{"formula": "NaFeAs", "sg": "P4/nmm", "case": "under uniaxial strain of -1% in the [001] direction", "xc": "PET-OMat-S (machine-learned potential)", "remark": "without LO-TO splitting", "highest zone-center phonon [cm-1]": 277, "experiment": "unstrained NaFeAs (P4/nmm): highest zone-centre phonon 281 cm⁻¹ (single crystal, polarised Raman scattering)"}
{"formula": "ZrHf₂O₆", "sg": "C222", "xc": "PBEsol", "remark": "without LO-TO splitting", "highest zone-center phonon [cm-1]": 951}
{"formula": "ordered W₀.₇₅Mo₀.₂₅S₂", "sg": "P6̄m2", "case": "under uniaxial strain of +1% in the [11̄00] direction", "xc": "PBE+D3(BJ)", "remark": "without LO-TO splitting", "highest zone-center phonon [cm-1]": 465}
{"formula": "CoAuSn₂", "sg": "P3̄m1", "xc": "PBE", "remark": "without LO-TO splitting", "highest zone-center phonon [cm-1]": 209}
{"formula": "NbSe2", "case": "sheet", "xc": "PBE", "remark": "without LO-TO splitting", "highest zone-center phonon [cm-1]": 298}
{"formula": "NiCoB₂", "sg": "P2₁/m", "xc": "SevenNet-l3i5 (machine-learned potential)", "remark": "without LO-TO splitting", "highest zone-center phonon [cm-1]": 687}
{"formula": "cubic perovskite KTaO₃", "case": "-1.2% (001) biaxial strain", "xc": "PBEsol", "remark": "without LO-TO splitting", "highest zone-center phonon [cm-1]": 578, "experiment": "unstrained KTaO3 (Pm-3m): highest zone-centre phonon 543 cm⁻¹ (powder, 300 K, infrared reflectivity)"}
{"formula": "ordered Sn₀.₅Si₀.₅C", "sg": "P3m1", "case": "same cell size and shape as PbSiC₂", "xc": "PET-MAD-S 1.6 (machine-learned potential)", "remark": "without LO-TO splitting", "highest zone-center phonon [cm-1]": 790}